First-principles data

Compound  Symmetry  System  Method  Remark  Result  experiment
tetragonal Ti7Bi  I4/mmm, #139  -  PBEsol  -  mean density of states in a window of roughly ±0.2 eV centred on EF 1.361 states/eV per atom  -
Al2B2P3N  P3m1  -  PBEsol  -  K0 136 GPa  -
orthorhombic CsCN  Pmmn, #59  -  MACE-MPA-0 (machine-learned potential)  without LO-TO splitting  highest-frequency Γ mode without LO–TO splitting 2119 cm⁻¹  -
trigonal LuScTe2  P-3m1, #164  -  HSE06  doubtful: it includes the strain energy of another functional's geometry  formation energy -1.29 eV atom⁻¹  -
triclinic C4H12I4N2  P-1, #2  under an applied pressure of 6 GPa  r2SCAN  -  mean atomic volume 11.6 A^3/atom  C4H12I4N2 (P-1) at ambient pressure: volume 14.74 Å³/atom (295 K, diffraction)
Hf6CN5  C2/m  -0.8% uniaxial strain along [010]  PBEsol  -  mean density of states in a window of roughly ±0.4 eV centred on EF 0.263 states/eV per atom; ΔE vs. the undeformed cell 0.959 meV per atom; σ (uniaxial, tension positive) -3.226 GPa  -
LaGeO2Br  I4mm  -  SevenNet-l3i5+D3(BJ) (machine-learned potential)  -  lowest optical-branch frequency at the BZ center (negative for an imaginary mode) -240.9 cm⁻¹  -
monoclinic Na2AuGaF6  C2/m, #12  +1% (100) biaxial strain  HSE06  -  longest center-to-vertex distance in the Na coordination polyhedron 2.458 Å; εzz (z normal to the (100) plane) -0.508 %  -
trigonal NaGeBiTe3  P3m1, #156  -  optB88-vdW  doubtful: it includes the strain energy of another functional's geometry  formation energy -0.39 eV atom⁻¹  -
rhombohedral H4GeNBr3  R3, #146  -  HSE06+D3  doubtful: two programs disagree under rev-vdW-DF2  theoretical lowest direct bandgap 2.845 eV  -
MoRh2Co  Cmcm  -  MN15-L  doubtful  mean density of states in a window of roughly ±0.2 eV centred on EF 0.590 states/eV per atom; degree of spin polarisation around EF -4.69 %; maximum atom-resolved spin moment 1.908 μ_B  -
tetragonal InAl4PSb4  I-4, #82  -  HSE06  -  mean atomic volume 28.2 A^3/atom  -